Calculated properties

AsNO (I212121) by AFQMC -> cohesive energy 3.775 eV/atom
Cl6 In1 Y1 (C2) by HSE06+D3(BJ) -> computed band gap 5.1 eV
Cu8 V1 (I4/mmm), on the lattice of VRh8 by WC -> magnetic moment 0.3 μB/atom
C<sub>15</sub>H<sub>15</sub>N<sub>3</sub>O<sub>2</sub> (P-1), at 1 GPa by rVV10 -> electron effective mass 3.20 m_e
Ag1 Zn1 (Fd-3m) by vdW-DF3-opt2 -> volume 16 Å³/atom [observed: Ag1 Zn1 (Pm-3m): volume = 15.72 Å³/atom (diffraction)]
Pd1 Zr1 (P4/nmm) by PBEsol -> formation energy -0.6 eV/atom [observed: Pd1 Zr1 (Cm): formation enthalpy = -122.6 kJ/mol (high-temperature mixing calorimetry at 1400 K)]
Os2Rh5Cu (I4/mmm) by mBEEF -> density of states within about 0.4 eV of the Fermi level 1.212 states/eV per atom
Al1 Au1 Mn1 Ni1 (Pmmm), on the lattice of MnRhNiAl by LDA -> magnetic moment 0.9 μB/atom
CdI2-type hafnium(IV) selenide by HSE06+D3 -> lattice constant a 3.736 Å, lattice constant c 6.332 Å, density 7.300 g/cm³, mean distance to the nearest neighbour 2.660 Å, shortest distance from Hf to its first shell of neighbours 2.660 Å, longest distance from Hf to its first shell of neighbours 2.660 Å [observed: a = 3.75, c = 6.16 Å (X-ray diffraction), density = 7.46 g/cm³]
Ti2CrCN2 (Fmm2), at 4 GPa by PET-OMat-S (machine-learned potential) -> volume 9 Å³/atom
ordered Mg<sub>0.25</sub>Cd<sub>0.75</sub>Te (I-42m), -0.75% biaxial strain in the (110) plane by HSE06 -> strain normal to the (110) plane 0.681 %
Pt2 Se10 Sn2 Ti1 (C2/m) by r2SCAN+D3(BJ) (remark: doubtful: the gap is so narrow that the bands may be crossed or inverted) -> computed band gap 0.0 eV
H2 O6 P2 Zr1 (P-3m1), +1.6% biaxial strain in the (0001) plane by HLE17 (remark: doubtful) -> hole mass (harmonic mean over directions) 2.490 m_e
Ag1 Ca1 F1 Te1 (P4/nmm), +0.5% uniaxial strain along [001] by PBEsol -> computed smallest direct gap 1.318 eV
Tl<sub>2</sub>O (thallous oxide), atomically thin sheet by WC -> computed band gap 0.7 eV
Mg<sub>3</sub>BN<sub>3</sub> (magnesium boronitride) (P4/mmm), +2% biaxial strain in the (001) plane, other dimensions held by mBJ -> computed smallest direct gap 1.371 eV